formula & symmetry & system & theory & remark & result & expt. \\
\hline
Ta$_5$W$_3$ & P4/mmm & - & r2SCAN+rVV10 & - & volume 17 Å3/atom & - \\
LaVO4 & P21/c & - & HSE06+D3 & - & theoretical band gap 5.3 eV & optical gap 3.4 eV (roughly, from a Tauc plot that assumes an indirect gap, at room temperature, by diffuse reflectance, on a polycrystal) \\
SrCa$_2$O$_3$ & P$\bar{3}$m1 & - & Boltzmann equation in r2SCAN & - & fraction of the phonon thermal conductivity carried by interband tunneling at room temperature (r2SCAN BTE) 2.78 %; lattice thermal conductivity anisotropy ratio κ$_{max}$/κ$_{min}$ at room temperature (BTE, r2SCAN) 1.15; lowest principal lattice thermal conductivity at room temperature from the phonon Boltzmann equation with r2SCAN force constants 8.25 W/m·K; mean phonon Γ/ω at room temperature (r2SCAN BTE) 2.12 %; r2SCAN BTE lattice thermal conductivity at room temperature, averaged over x, y and z 9.09 W/m·K; r²SCAN κ$_l$,avg at room temperature and grain size d = 20 nm 4.12 W/m·K & - \\
SiS & Cmc2$_1$ & - & HSE & - & theoretical E$_g$ (direct) 0.90 eV & - \\
CaPbTi$_2$O$_6$ & Pmc2$_1$ & - & r²SCAN & - & net magnetization 0.0 μB/atom & - \\
ordered CdSn$_{0.5}$Ge$_{0.5}$P$_2$ & I$\bar{4}$ & - & strained cells' stresses (r2SCAN+rVV10) & - & P-wave modulus (AMSET input) 118 GPa & - \\
ScHf2N3 & P-3m1 & - & r²SCAN & - & E$_{form}$ -2.1 eV per atom & - \\
CaVO$_2$ & R$\bar{3}$m & temperature: 300, mass of: Ca, mass: 6.9 & Boltzmann equation in the hybrid HSE06, with Ca's mass set to 6.9 & without scattering by spins & direction-averaged lattice thermal conductivity κ$_{lat}$ at room temperature from the HSE06 phonon BTE with one element's atomic mass altered 27.82 W/m·K; lattice thermal conductivity along the most conductive direction at room temperature from the Boltzmann transport equation (HSE06, atomic mass of one element changed) 29.65 W/m·K; lattice thermal conductivity along the least conductive direction at room temperature (BTE, HSE06, atomic mass of one element changed) 24.15 W/m·K; κ$_{ph}$ along the most conductive direction divided by κ$_{ph}$ along the least conductive at room temperature (Peierls–Boltzmann equation, HSE06, one element's mass artificially changed) 1.23; average isotopically pure lattice thermal conductivity at room temperature (BTE, HSE06, atomic mass of one element changed) 27.91 W/m·K; a-axis lattice thermal conductivity at room temperature (BTE, HSE06, atomic mass of one element modified) 29.65 W/m·K & - \\
La$_3$Cr$_2$N$_6$ & I4/mmm & - & r²SCAN & - & E$_{form}$ -1.2 eV per atom & - \\
Pb3SnTe4 & P4/mmm & (110) surface & r2SCAN+rVV10 & - & surface energy per unit area 0.3 J/m^2 & - \\
Ag$_4$HgGe$_2$S$_7$ & Cc & - & G₀W₀@r2SCAN, with spin-orbit coupling where it matters, averaged at 300 K, over all directions & - & ⟨m$_h$*⟩ (G₀W₀) 1.398 m0 & - \\
Ca4MgSn3 & I4/mcm & - & r2SCAN+rVV10 & - & shear elastic modulus 21 GPa; tensile modulus 53 GPa & - \\